First-principles data

When antifluorite rubidium oxide is calculated with GW (G₀W₀@r2SCAN), the calculated E_gap is 3.1 eV.
When Zr₃I₅Cl [C2/m] is calculated with HSE06, the calculated E_gap is 0.8 eV.
We ran r2SCANh on YBi2O4Cl [P4/mmm] and found that its calculated E_gap is 2.5 eV. Measurements on it find a band gap of 2.5 eV (powder, diffuse reflectance).
When La₅Sb₃Br [P6₃/mcm] is calculated with PBE, the calculated E_gap is 0.0 eV.
We ran r2SCAN on LiTl₂AlF₆ [P4/mmm] and found that its calculated E_gap is 4.4 eV.
When lead zinc tungstate [Imm2] is calculated with r2SCANh, the calculated E_gap is 3.8 eV.
When Mg₄CdTe₅ [R3m] is calculated with HSE06, the calculated E_gap is 2.5 eV.
When lead dioxide [P3̄m1] is calculated with HSE06+D3, the calculated E_gap is 1.6 eV. Experimentally, PbO2 (β, P42/mnm) has an optical gap of 1.7 eV.
We ran HSE06 on lithium chromium oxide [Fd3̄m] and found that its calculated E_gap is 5.0 eV.
When YNiGe2 [Immm] is calculated with r2SCAN, the calculated E_gap is 0.0 eV.
We ran r2SCAN+U+rVV10 on Rb₂CuFeCl₆ [I4/mmm] and found that its calculated E_gap is 0.6 eV.
We ran HSE06 on NaHSe [P21/m] and found that its calculated E_gap is 3.6 eV.
We ran r2SCAN on Fe₂Co₄SiAs [P4/mmm] and found that its calculated E_gap is 0.0 eV.
We ran r2SCAN on Fe₂PtGe [I4̄m2] and found that its calculated E_gap is 0.0 eV.
We ran HSE06 on TlSbSe₂ [Pm] and found that its calculated E_gap is 0.8 eV. As measured, TlSbSe2 (monoclinic, P21) has a band gap of 0.82 eV (single crystal).
We ran GW (G₀W₀@r2SCAN) on KSbS₂ [C2/c] (start: r²SCAN) and found that its calculated E_gap is 2.7 eV. As measured, it has a band gap of 1.67 eV (polycrystal, 300 K, database entry flagged as not calculated).